Simulation summary

Formula; Space group; System; Method; Result; lab value
Sc3Sb2Se; No. 71; -3.6% axial strain in the [100] direction; DFT (PBEsol); lowest zone-center optical phonon frequency (negative if imaginary) 56.72 1/cm; -
Ca2Co3Au; No. 166; -; DFT-LDA; cell volume per atom 15.5 Å³ per atom; -
Ga3Al2N2P3; No. 119; -; DFT (PBEsol); "elastic stiffness coefficient c44 77.81 GPa; Poisson's ratio νH in the Hill approximation 0.269; empirically estimated Vickers hardness 9.317 GPa; vL (polycrystal) 6.994 km s⁻¹; polycrystalline transverse sound velocity 3.932 km s⁻¹; elastic Debye temperature θD 517.2 K"; -
ScIn3; I4/mmm; on the lattice of YIn3; r2SCAN meta-GGA; "mean nearest-neighbor separation 3.155 Å; average of the 12 shortest interatomic distances from the Sc site 3.293 Å"; -
Mo2Cr3Fe; No. 166; -3% axial strain in the [11-20] direction; r2SCAN meta-GGA; "density of states N(E) averaged over approximately EF ± 0.2 eV 1.298 states/eV per atom; elastic strain energy 9.980 meV per atom; uniaxial stress (+ tensile, − compressive) -8.776 GPa"; -
SnSiO4; No. 65; under 5 GPa pressure; GW (G₀W₀@HSE06); calculated VBM–CBM gap 5.41 eV; -
Sr2Ta2O7; Cmcm; +3.38% shear strain between [100] and [001]; GW (G₀W₀@PBEsol); calculated VBM–CBM gap 4.62 eV; unstrained Sr2Ta2O7 (Cmcm): band gap = 4.6 eV
Mg7ZnSi4; No. 215; -; DFT (PBEsol); B0 58 GPa; -
VW3; No. 139; -; DFT (PBEsol); density of states N(E) averaged over approximately EF ± 0.4 eV 0.450 states/eV per atom; -
Mg2LaZn2; No. 139; (110) in-plane biaxial strain of -3%; SevenNet-l3i5 (machine-learned potential); cell volume per atom 22.3 Å³ per atom; -
SrPbTe2; No. 166; -; r2SCAN meta-GGA; formation enthalpy -1.25 eV/atom; -
Y4Se3STe2; C2; -; HSE06 hybrid DFT; calculated VBM–CBM gap 2.29 eV; -
KAgO2; No. 12; -; MACE-MPA-0 (machine-learned potential); lowest zone-center optical phonon frequency (negative if imaginary) 79.14 1/cm; -
LiC2HO2; P-1; -1.5% uniaxial strain along [100]; r2SCAN meta-GGA; "cell length a 3.271 Å; lattice constant b 4.937 Å; cell length c 7.486 Å; crystallographic density Dx 1.837 g/cm3; mean nearest-neighbor separation 1.315 Å; minimum distance from Li to its nearest neighbors 1.933 Å"; LiC2HO2 (P-1): a = 3.339, b = 4.93, c = 7.474 Å (120 K, X-ray diffraction, on the paper's own axes)
zircon lutetium orthovanadate; -; (001) plane strained biaxially by +2.4%, remaining dimensions unchanged; DFT (PBEsol); lowest zone-center optical phonon frequency (negative if imaginary) 97.30 1/cm; -
KTl2InBr4; P2/m; -; r2SCAN+rVV10+SOC; calculated VBM–CBM gap 1.91 eV; -
SrLaAg2As2; No. 164; -; PET-OMat-S (machine-learned potential); "Voigt–Reuss–Hill shear modulus 29.70 GPa; modulus of elasticity (Hill average) 75.54 GPa; elastic stiffness coefficient c11 113.7 GPa; elastic stiffness coefficient c12 46.04 GPa; elastic stiffness coefficient c13 34.87 GPa; elastic stiffness coefficient c33 63.38 GPa"; -
CsIrTe2; No. 166; +1.5% axial strain in the [0001] direction; PET-OMat-S+D3(BJ) (machine-learned potential); cell volume per atom 30.5 Å³ per atom; -
Si5C; No. 119; (001) in-plane biaxial strain of +2.25%; r2SCAN meta-GGA; lattice strain perpendicular to the (001) planes -1.552 %; -
SrMg3Cu2; No. 191; -; OFR2; cell volume per atom 21.6 Å³ per atom; -
MgAg2SnSe4; No. 121; (100) plane strained biaxially by +1%, remaining dimensions unchanged; r2SCAN meta-GGA; lowest zone-center optical phonon frequency (negative if imaginary) 36.83 1/cm; -
WTa2Mo6; No. 162; -; DFT-LDA; density of states N(E) averaged over approximately EF ± 0.2 eV 0.482 states/eV per atom; -
Tl7InS4; No. 156; -; PET-MAD-S 1.6 (machine-learned potential); formation enthalpy -0.46 eV/atom; -
RuSn2; I4/mcm; -0.8% biaxial strain in the (100) plane; PET-OMat-S (machine-learned potential); "elastic strain energy 1.678 meV per atom; average in-plane stress (σxx + σyy)/2 (tensile > 0) -1.740 GPa"; -
TiPt2S3Se3; No. 8; -; RS-DDH; calculated VBM–CBM gap 0.93 eV; -
ScAuO3; No. 65; -; DFT (PBEsol); "mh* (harmonic average over directions) 1.971 m0; Voigt–Reuss–Hill shear modulus 52.99 GPa; modulus of elasticity (Hill average) 142.8 GPa; Poisson's ratio νH in the Hill approximation 0.348; vL (polycrystal) 5.477 km s⁻¹; polycrystalline transverse sound velocity 2.646 km s⁻¹"; -
In4C3; No. 166; -; MACE-MPA-0 (machine-learned potential); lowest zone-center optical phonon frequency (negative if imaginary) 51.35 1/cm; -
Fr2Se3; No. 36; -; PET-MAD-S 1.6+D3(BJ) (machine-learned potential); B0 11 GPa; -
TlInS; No. 63; -; vdW-DF3-opt1; density of states N(E) averaged over approximately EF ± 0.2 eV 0.156 states/eV per atom; -
LuSc2AlO6; No. 146; -; r2SCAN+D3(BJ)-ATM; "mh* (harmonic average over directions) 2.020 m0; maximum zone-centre phonon frequency ω_max of the modelled cell 666.9 1/cm; LuSc3O6–LuAl3O6 mixing energy (R3 endmembers as reference) 40.31 meV per atom"; -
ZrTeHBr; R3m; -; r2SCAN+D3(BJ); calculated VBM–CBM gap 1.65 eV; -
Cu4TiTe3S; No. 8; -; DFT (PBEsol); cell volume per atom 21.2 Å³ per atom; -